1. ZrTi2NbN4 (R3m), (11-20) surface, 4.6 Å film: DFT (r2SCAN) near-Fermi-level density of states (DOS, window half-width ≈ 0.2 eV) 0.574 states/eV per atom
2. Ca2Ge (dicalcium germanide) (Pnma, orthorhombic): DFT (r2SCAN) a-axis lattice constant 7.658 Å, cell parameter along the b axis 4.840 Å, c 9.022 Å, crystal density 3.035 g cm⁻³, ⟨d_NN⟩ 3.032 Å, smallest interatomic separation 2.995 Å [measured: a = 7.734, b = 4.834, c = 9.069 Å (diffraction, on the paper's own axes)]
3. trigonal yttrium oxysulphide(11-20), 5.7 Å slab: DFT (PBE) CBM depth below vacuum 2.16 eV
4. Zr3TiTe4P2, sheet: DFT-LDA (remark: doubtful: it includes the strain energy of another functional's geometry) mixing energy relative to isostructural Ti2Te2P and Zr2Te2P sheets 13.54 meV atom⁻¹
5. Cd3S2Se (P3m1), neutral Ne interstitial, 54-atom cell, from the pure elements: DFT (r2SCAN) formation enthalpy 0.81 eV
6. GaAl2NP2(100) (I-4m2, tetragonal), 5.5 Å slab: DFT (PBE) ionisation energy 4.86 eV
7. CoCl2 (cobalt(II) chloride) (C2/m, monoclinic), neutral Va_Cl, cobalt-rich, 36 atoms/cell: rVV10 formation enthalpy 1.20 eV
8. CsK3Ag4O4 (Imm2, orthorhombic): MACE-MPA-0 (machine-learned potential) V/N 24.8 Å3/atom
9. NaO4I (C2/c, monoclinic): DFT-LDA (remark: doubtful) calculated widest gap in the density of states around E_F 1.667 eV
10. Nb2Co2SnPb (P-4m2): SevenNet-0+D3(BJ) (machine-learned potential) V/N 17.5 Å3/atom
11. RuNiGe2 (P21, monoclinic): r²SCAN+rVV10 formation energy from the elements -0.26 eV/atom
12. diamond cubic tin: SevenNet-l3i5 (machine-learned potential) K_0 27 GPa [measured: bulk modulus 42.5 GPa (semiconducting form)]
13. EuTiO3 (ETO) (I4/mcm, tetragonal): DFT-LDA a-axis lattice constant 5.368 Å, c 7.779 Å, crystal density 7.342 g cm⁻³, ⟨d_NN⟩ 2.044 Å, average nearest-neighbor distance around Eu (CN = 8) 2.572 Å [measured: a = 5.512, c = 7.816 Å (tetragonal perovskite, 100 K, synchrotron powder XRD); EuTiO3 (perovskite type, Pm-3m): density 6.952 g/cm³ (X-ray cell volume)]
14. Li4NH (lithium nitride hydride) (I41/a, tetragonal): DFT (r2SCAN) calculated minimum direct band gap 2.761 eV
15. CdSc2Se4 (P-42m, tetragonal): MACE-MPA-0 (machine-learned potential) V/N 30.7 Å3/atom
16. Ru2TaNbO8 (Immm, orthorhombic): MACE-MPA-0 (machine-learned potential) K_0 202 GPa
17. Cd4Mg2Zn2Se3Te5 (Pm): DFT (r2SCAN) crystal density 5.109 g cm⁻³, ⟨d_NN⟩ 2.634 Å, a-axis lattice constant 7.657 Å, cell parameter along the b axis 4.421 Å, c 14.66 Å, angle between the a and c axes of the conventional cell 99.99 deg
18. LiBO2 (lithium metaborate) (P21/c, monoclinic), (010) face, 8.7 Å slab: DFT (PBEsol) CBM depth below vacuum 1.15 eV
19. ZrPtS2Se2 (P3m1, trigonal), Br_S (next to 3 Zr), 1-in-8 replacement: r²SCAN+D3(BJ) a-axis lattice constant 3.663 Å, c 11.48 Å, avg. dopant–NN distance (3 neighbors) 2.795 Å, relative change in volume per atom 1.311 %
20. GeSb2S2Te2 (R3m, rhombohedral), nanosheet, 1 layer thick: rVV10 cleavage energy 0.66 J m⁻²
21. rhombohedral BFO (R3c, rhombohedral), neutral Va_Bi, 40-atom cell, chemical potentials of the pure elements: DFT (r2SCAN) (remark: doubtful) formation enthalpy 4.30 eV
22. Hf2S2SeTe (Pm, monoclinic), nanosheet, 1 layer thick: PBE+D3(BJ) (remark: doubtful) near-Fermi-level density of states (DOS, window half-width ≈ 0.2 eV) 0.102 states/eV per atom
23. LiPdAl2 (Fm-3m, cubic): LDA+SOC near-Fermi-level density of states (DOS, window half-width ≈ 0.4 eV) 0.226 states/eV per atom
24. NaLiNb2O6 (R3, rhombohedral), neutral Na_i, 40-atom cell, chemical potentials of the pure elements: DFT (PBEsol) (remark: doubtful: it includes the strain energy of another functional's geometry) formation enthalpy 0.49 eV